crystal, space group, case, functional, remark, result, experiment
ordered CdS₀.₂Se₀.₈, R3m, -, HSE06, -, theoretical lowest direct bandgap 1.521 eV, -
double perovskite CaHe₂ZrF₆, -, -, r2SCAN, doubtful, conduction-band effective mass 3.14 m₀, -
Pb2CdS3, Immm, "+4.5% biaxial strain in the (001) plane, other dimensions held", PBEsol, -, softest optical mode frequency at q = 0 (negative if unstable) -88.43 cm-1, -
HgSbO₂F, P2₁/m, -, r²SCAN+rVV10, without LO-TO splitting, highest Γ-point phonon frequency 661 cm-1, -
rock-salt PbSe, Fm-3m, ε_biax = +1% in the (110) plane, DD-r²SCANH+SOC, doubtful: the gap is so narrow that the bands may be crossed or inverted, theoretical lowest direct bandgap 0.204 eV, "unstrained PbSe (rocksalt, Fm-3m): smallest direct gap = 0.29 eV (300 K, direct)"
LaAuS₂, Pnnm, -, r²SCAN+SOC, -, theoretical band gap E_g 1.7 eV, -
BaSnV₂O₈, P-3m1, -, PBEsol+U, -, softest optical mode frequency at q = 0 (negative if unstable) -45.22 cm-1; average high-frequency dielectric constant 3.635; isotropically averaged refractive index n(λ → ∞) 1.907; birefringence (n_e − n_o) -0.057, -
Al₂Ga₂SiO₈, C2/m, -, r2SCAN, -, average distance from Al to its 4 nearest neighbors 1.883 Å; average distance from Ga to its 4 nearest neighbors 1.831 Å, -
GeBi₂Te₄, R-3m, -, LDA, -, theoretical band gap E_g 0.6 eV, band gap = 0.23 eV
LaBiAl₂O₆, R3, "under biaxial strain of +3% in the (0001) plane, other dimensions fixed", WC, -, theoretical band gap E_g 3.3 eV, -
TaRuP, F-43m, -, r2SCAN, -, formation energy per atom -0.6 eV/atom, -
LaYSbC₂, I4mm, lattice parameters set to LaYSbO₂ values, vdW-DF2, -, density of states N(E) averaged over approximately E_F ± 0.2 eV 1.080 states/eV per atom, -
ZnSnO₃, R32, -, PBEsol, -, mean atomic volume 11 Å³ per atom, -
ordered Sr₂Si₀.₅Ge₀.₅O₄, F222, shear strain of +0.75% between the [100] and [001] directions, rigid-ion Morse (force field), -, strain energy E_s 0.072 meV per atom; shear stress component 0.193 GPa, -
SnGe₅, P3m1, P = 6 GPa, MS-B86bl, -, mean atomic volume 23 Å³ per atom, -
YZrZn2, Amm2, -, HSE06, -, mean atomic volume 21 Å³ per atom, -
CsTlIn₂Br₄, P2/m, lattice parameters set to CsTlIn₂I₄ values, BLYP, -, theoretical band gap E_g 2.7 eV, -
ScGe₂TaO₆, Amm2, -, PBEsol, -, static dielectric constant κ 26, -
SbSeCl, C2/m, ε_biax = +1% in the (100) plane, HSE06+D3, -, theoretical band gap E_g 1.5 eV, -
Ga3BP4, P-4m2, +2.25% biaxial strain in the (001) plane, DSH, -, theoretical band gap E_g 1.5 eV, -
2H-SiC, P63mc, +2.4% biaxial strain in the (11-20) plane, r2SCAN, without LO-TO splitting, highest Γ-point phonon frequency 799 cm-1, "unstrained SiC (3-layer polytype, F-43m): highest zone-centre phonon = 795 cm⁻¹ (Raman)"
K2GaH5, P4/mmm, on the lattice of K2AlH5, HSE06, -, softest optical mode frequency at q = 0 (negative if unstable) 85.81 cm-1, -
YSc2InN4, I4/mmm, -, PBEsol on HSE06 bands+SOC, -, "isotropic average of the electron mobility at T = 300 K 230.9 cm2/V·s; 300 K electron mobility parallel to the basal plane 320.5 cm2/V·s; electron mobility parallel to the applied stress at 300 K 320.5 cm2/V·s; mean electron mobility transverse to the applied stress at 300 K 186.1 cm2/V·s; 300 K hole mobility μ_p, avg. over crystal directions 92.93 cm2/V·s; basal-plane hole mobility at 300 K 138.4 cm2/V·s", -
ordered MgSnP₁.₅Sb₀.₅, C2, -, r2SCAN, -, theoretical band gap E_g 1.2 eV, -
HfFeS₂, P-31m, -, rSCAN, not the ground state; doubtful: it includes the strain energy of another functional's geometry, formation energy per atom -1.0 eV/atom, -
Ni₇Ag, Fm-3m, lattice parameters set to Pd₇Ag values, PBEsol+SOC, -, total magnetic moment per atom 0.6 μB/atom, -
InB₃N₄, P-43m, -, SCAN, doubtful, hole conductivity effective mass (directional harmonic mean) 0.911 m₀, -
TiCo₂In, Fm-3m, -, MS2, -, density of states N(E) averaged over approximately E_F ± 0.2 eV 0.523 states/eV per atom; Fermi velocity averaged over the Fermi surface 3.317 10⁵ m/s; spin polarisation in the vicinity of the Fermi level 14.36 %; maximum spin magnetic moment on a single atom 0.884 Bohr magnetons, -
BeZn3S4, R3m, -, HSE06, -, theoretical band gap E_g 3.9 eV, -
HfTiNi₃W, R3m, -, PBEsol, -, longitudinal wave speed c_L in a polycrystal 5.132 km s⁻¹; transverse acoustic velocity v_T in polycrystalline form 2.594 km s⁻¹; Θ_D (elastic) 360.0 K, -
In₅N₂P₂Sb, R3m, -, PBEsol, -, softest optical mode frequency at q = 0 (negative if unstable) 22.15 cm-1, -
chalcopyrite MgSiP₂, -, uniaxial strain ∥ [110]: -2%, r2SCAN, -, strain averaged over the two transverse directions 0.720 %, -